At the r²SCAN level, the (121) face of Ti<sub>4</sub>Mo<sub>2</sub>Si<sub>5</sub> in Ibam shows a work function φ of 3.77 eV.

At the r²SCAN level, CrIr<sub>7</sub>N<sub>16</sub> in P1 shows a magnetic moment of 0.00 μB/atom.

According to r²SCAN, Mn<sub>2</sub>Fe<sub>3</sub>Al<sub>4</sub> in P-3m1 has a largest atom-resolved magnetic moment of 3.30 Bohr magnetons, a J<sub>s</sub> of 1.34 T, an abs(P(E<sub>F</sub>)) of 30 % and a magnetic energy difference ΔE = E<sub>other</sub> − E<sub>FM</sub> (lowest-energy other order) of 72 meV per magnetic atom.

According to r²SCAN+rVV10, Sc3Bi2Te in P-62m has a G-modulus of 40 GPa and a Young's modulus (Y) of 101 GPa.

At the r²SCAN level, Sc<sub>5</sub>Se<sub>4</sub>S in I4/m shows a bulk modulus K of 86 GPa.

At the the study of adsorption in BEEF-vdW (on RPBE's structures) level, the (100) face of Ni<sub>5</sub>IrIn<sub>3</sub>Pb<sub>3</sub> in Pmm2 shows a BEEF-vdW ensemble uncertainty in the H adsorption energy of 0.09 eV, a BEEF-vdW ensemble uncertainty in the S adsorption energy of 0.20 eV and a BEEF-vdW error estimate for the adsorption energy of hydrogen relative to that of sulfur of 0.13 eV.

According to r²SCAN, hcp Co has a largest atom-resolved magnetic moment of 1.89 Bohr magnetons, a J<sub>s</sub> of 1.92 T, an abs(P(E<sub>F</sub>)) of 68 % and a magnetic energy difference ΔE = E<sub>other</sub> − E<sub>FM</sub> (lowest-energy other order) of 141 meV per magnetic atom. Experimentally, Co (P63/mmc) has an ordered moment of 1.71 μB (powder, for Co) and a saturation magnetisation of 1.79 T (298 K).

At the r²SCAN+rVV10 level, the (211) face of NaNd<sub>5</sub>Se<sub>8</sub> in I-4 shows a surface energy of 0.81 J/m2.

According to the study of a defect (r²SCAN, against HSE06's band edges), interstitial Fe (Fe<sub>i</sub>) in alumotantite (AlTaO<sub>4</sub>) has a ΔH<sub>f</sub> of the defect at E<sub>F</sub> = E<sub>VBM</sub> + E<sub>g</sub>/2 in its most favorable growth limit of 0.61 eV and a formation energy of the interstitial with the Fermi level at midgap, referenced to the pure element of 0.61 eV.

According to HSE06, Y<sub>2</sub>VO<sub>5</sub> in C2/c has a calculated direct band gap of 2.78 eV, a mass density of 4.55 g/cm3 and a formation energy with respect to competing phases of 50 meV per atom.

At the r²SCAN level, Sc<sub>4</sub>PS<sub>2</sub> in Cmcm shows a bulk modulus K of 101 GPa.

At the r²SCAN level, RbAg<sub>3</sub>Sb<sub>2</sub> in C2/m shows a Young's modulus (Y) of 36 GPa.